DFT results

Q: What does r2SCAN give for CrCuNi6 [P4/mmm, #123]?
A: The volume is 10.8 Å³/atom.

Measurements on CsAlO2 (Fd-3m) find a volume of 16.60 Å³/atom (diffraction).
Q: What does r2SCAN give for CsAlO2 [Fd-3m]?
A: The volume is 16.8 Å³/atom.